Calculated properties

According to SevenNet-l3i5+D3(BJ) (machine-learned potential), Ac2HfN2S2 (space group I4/mmm, No. 139) (+1.5% strain applied along the [001] axis) has an average volume per atom of 19.5 Å^3/atom.
According to r²SCANh, Al4SiC4 (space group P63mc) has a theoretical energy gap of 2.04 eV. Measurements on Al4SiC4 (P63mc) find a band gap of 2.5 eV (hexagonal wurtzite-type Al4SiC4, phase modulated spectroscopic ellipsometry).
According to r²SCAN, PuAl3 (space group Pm-3m, No. 221) (remark: not the ground state) has an average volume per atom of 19.3 Å^3/atom.
According to PBEsol, Ca2CrO4 (space group I4/mmm, No. 139) (alternating spin-up and spin-down (101) planes) has an average volume per atom of 11.4 Å^3/atom.
According to r²SCAN+rVV10, TaW4Mo4 (space group I4/mmm, No. 139) has a theoretical energy gap of 0.00 eV.
According to HISS, C6H6N4O2 (space group P-1) has a theoretical energy gap of 4.58 eV.
At the EAM (force field) level, Pt2CuAl (space group P4/mmm) (remark: doubtful: it relaxed to a cell whose proportions differ from the given one's by over 8%) shows an average volume per atom of 14.0 Å^3/atom.
According to r²SCAN+D3(BJ), C6H8N2 (space group P21/c) (at 1.5 GPa) has an average volume per atom of 7.8 Å^3/atom. In experiments on C6H8N2 (P21/c) at ambient pressure, the volume is 9.54 Å³/atom (183 K, diffraction).
At the B1WC level, CFN (space group Imm2, No. 44) shows a theoretical smallest valence-to-conduction band gap at the same k-point of 7.847 eV.
At the PET-OMat-S (machine-learned potential) level, Ge3SnSe2Te2 (space group P4mm, No. 99) (-0.8% strain applied along the [110] axis) shows an average volume per atom of 26.9 Å^3/atom.
At the rev-vdW-DF2 level, SrIn2O4 (space group I4/mmm) shows an incompressibility of 119 GPa.
At the PET-OMat-S (machine-learned potential) level, LaGe3 (space group P63/mmc, No. 194) shows a lowest optical phonon frequency at Γ (imaginary shown as negative) of 45.99 cm-1.
According to PBEsol+D3(BJ), body-centered cubic strontium has an incompressibility of 14 GPa. When Sr (fcc, Fm-3m) is measured, the bulk modulus is 12 GPa.
At the HSE06+D3 level, GeH3BCl5NSi (space group P21/m, No. 11) (P = 3 GPa) shows a theoretical smallest valence-to-conduction band gap at the same k-point of 6.280 eV.
According to PBEsol, MgAs2O6 (space group P-31m, No. 162) has a stiffness matrix element C33 of 184.0 GPa, a stiffness matrix element C44 of 57.91 GPa, a ν (Hill average) of 0.258, a longitudinal sound velocity vl (polycrystalline) of 7.176 km s⁻¹, a shear sound speed (polycrystalline) of 4.099 km s⁻¹ and a ΘD (elastic) of 627.5 K.
At the PBEsol level, Ga2Al5P4Bi3 (space group R3m, No. 160) shows an incompressibility of 59 GPa.